PET-MAD-S 1.6 (machine-learned potential) run on Rb₂LiAuH₆ (I4/mmm, no. 139) finished: lowest zone-centre optic mode frequency (negative when imaginary) = 73.23 1/cm
r2SCAN+D3(BJ) run on Zr2PdS6 (P-1) finished: directional harmonic mean hole mass ⟨1/mh*⟩⁻¹ = 0.735 m_0
r2SCAN+rVV10 run on CdGeMg₂O₄ (Pmm2, no. 25) finished: crystal density = 4.657 g/cm³, mean nearest-neighbour distance = 2.023 Å, a-axis length = 5.456 Å, cell length b = 5.470 Å, unit cell dimension c = 3.557 Å, ⟨d⟩ from the Ge site to its 4 NNs = 2.035 Å
DFT-PBEsol run on AuIn2 (Pnma), -1.6% biaxial strain in the (100) plane finished: volume = 21.6 A^3/atom [lab value: unstrained AuIn2 (Fm-3m): volume = 22.91 Å³/atom (diffraction)]
DFT-PBEsol run on HfMnRhNi (F4̄3m, no. 216) finished: lowest zone-centre optic mode frequency (negative when imaginary) = 132.0 1/cm
DFT-PBEsol run on CdPb3Zn4Se8 (P3m1) finished: formation energy from the elements = -0.47 eV per atom
DFT-PBEsol run on Ba₄Al₆O₁₂Te (I4̄3m, no. 217) finished: VRH Poisson's ratio = 0.302, polycrystalline longitudinal sound velocity = 5.982 km s⁻¹, transverse sound velocity vt of the polycrystalline aggregate = 3.186 km s⁻¹, ΘD (elastic) = 396.2 K
hybrid DFT (HSE06) run on In₂SbAl₂P₅ (I4̄m2, no. 119), in the In₂GaAl₂P₅ lattice finished: density of electronic states g(E) within roughly 0.2 eV on either side of the Fermi level = 0.133 states/eV per atom
HSE12s run on AlGa₃TeSeS₂ (P1, no. 1), ordered P1 structure with 0% unlike-atom pairs (remark: doubtful: it includes the strain energy of another functional's geometry) finished: energy relative to the Cm ordering = 25.53 meV/atom
DFT (r2SCAN) run on TaRuCoGa (F4̄3m, no. 216), (111) in-plane biaxial strain of -2% finished: magnetic moment per atom = 0.25 μB/atom
DFT (r2SCAN) run on caesium hexafluoroiridate(IV) (P3̄m1, no. 164) finished: magnetic moment per atom = 0.11 μB/atom
hybrid DFT (HSE06) run on HfAuZn4 (P6/mmm), -2.4% uniaxial strain along [0001], other dimensions held finished: calculated energy band gap = 0.00 eV